DFT results

formula & symmetry & case & method & remark & result & measured \\
\hline
YAuPb intermetallic & F$\bar{4}$3m & (110) surface, slab thickness = 4.8 Å & DFT-PBE & - & computed energy band gap 0.5 eV & - \\
RbCaF3 & Pm-3m & neutral F vacancy, 40-atom cell, from the pure elements & DFT-r2SCAN & - & E$_f$ 6.8 eV & - \\
Ta$_5$Nb intermetallic & P2/m & (100) surface, slab thickness = 8.5 Å & DFT-PBEsol & - & near-Fermi-level density of states (DOS, window half-width ≈ 0.2 eV) 1.271 states/eV per atom & - \\
T′-neodymium copper oxide & I4/mmm & - & DFT-r2SCAN & - & near-Fermi-level density of states (DOS, window half-width ≈ 0.2 eV) 1.248 states/eV per atom; spin polarization around the Fermi energy 93.59 %; largest local magnetic moment (spin contribution) 2.828 μB & ordered moment 1.3 μB (for Nd, 0.4 K, neutron diffraction) \\
Mg$_2$CdSe$_2$S & Cmc2$_1$ & - & HSE06@PBE & - & computed energy band gap 3.0 eV & - \\
W$_2$S$_3$Se & P3m1 & point defect S$_{\mathrm{W}}$ (q = 0) (next to 6 S), 24-atom supercell & DFT (LDA) & doubtful & net spin magnetization integrated over the cell 0.112 μB; largest local magnetic moment (spin contribution) 0.017 μB & - \\
Ti$_2$PdZn intermetallic & P4mm & point defect Cu$_{\mathrm{Zn}}$, sublattice concentration 1/8 & DFT-PBE & - & unit-cell parameter a 3.190 Å; c 6.147 Å; mean distance between the dopant and its 14 nearest neighbours 2.882 Å; lattice volume change on a per-atom basis -0.476 % & - \\
MgZn2Te3 & P3m1 & P substituting for Te (next to 1 Mg and 3 Zn), 8.33% P & AM05 & doubtful & net spin magnetization integrated over the cell 0.395 μB; largest local magnetic moment (spin contribution) 0.077 μB & - \\
Ge$_2$Al$_2$S$_5$ & P$\bar{3}$m1 & - & DFT-PBEsol & doubtful & near-Fermi-level density of states (DOS, window half-width ≈ 0.2 eV) 0.036 states/eV per atom & - \\
SiSn & P3m1 & point defect As$_{\mathrm{Sn}}$ (next to 3 Si and 1 Sn), sublattice concentration 1/12 & DFT-PBEsol & - & substitution energy E$_{sub}$ 0.5 eV & - \\
PdNi intermetallic & R$\bar{3}$m & (10$\bar{1}$0) surface, slab thickness = 5.4 Å & DFT-PBEsol & - & near-Fermi-level density of states (DOS, window half-width ≈ 0.2 eV) 1.672 states/eV per atom; spin polarization around the Fermi energy -74.07 %; largest local magnetic moment (spin contribution) 0.938 μB & - \\
NiCuAl$_2$ intermetallic & P4/mmm & - & MACE-MPA-0 (machine-learned potential) & - & volume per atom 12 Å³ per atom & - \\
barium silver tin selenide BaAg$_2$SnSe$_4$ & I222 & (010) surface, slab thickness = 7.7 Å & r²SCAN+rVV10 & doubtful: it includes the strain energy of another functional's geometry & surface energy σ 0.4 J m-2 & - \\
SnSi$_5$C$_6$ & P3m1 & point defect P$_{\mathrm{C}}$ (site 1 of 6), sublattice concentration 1/18 & PET-MAD-S 1.6 (machine-learned potential) & - & substitution energy E$_{sub}$ 0.7 eV & - \\
brucite H$_2$MgO$_2$ & P$\bar{3}$m1 & 2D sheet, layer number N = 1 & rVV10 & - & computed energy band gap 3.3 eV & - \\
GaAlPSb & P2221 & - & DFT-PBEsol & - & CBM effective mass 0.10 m_0 & - \\